According to r2SCAN, NaEu2S3 [Immm] has a V/N of 24.4 Å3/atom.

According to r2SCAN+rVV10, Hf4PdC3 [P6_3/mmc] has a V/N of 14.0 Å3/atom.

At the r2SCAN level, Pd13Te2 [P-1] shows a V/N of 15.8 Å3/atom.

At the r2SCAN level, Zn2SiTe4 [I-4] shows a V/N of 29.7 Å3/atom.

At the r2SCAN level, La3InC [Pm-3m] shows a V/N of 29.0 Å3/atom.

At the r2SCAN level, Zr6P2N [P-62m] shows a V/N of 17.4 Å3/atom.

According to r2SCANh, Tl2Te3O7 [P-1] has a V/N of 18.4 Å3/atom.

According to r2SCAN, GdThAs2 [R-3m] has a V/N of 26.3 Å3/atom.

At the r2SCAN level, magnesium metaniobate [P4_2/mnm] shows a V/N of 11.4 Å3/atom. In experiments on MgNb2O6 (Pbcn), the volume is 11.31 Å³/atom (diffraction).

According to r2SCAN, La5AlTe4 [I4/m] has a V/N of 34.3 Å3/atom.

According to r2SCANh, GaMoO4 [I41md] has a V/N of 10.5 Å3/atom.

At the r2SCAN+U level, CaMoO3 [Pnma] shows a V/N of 12.0 Å3/atom. In experiments on it, the volume is 11.84 Å³/atom (diffraction).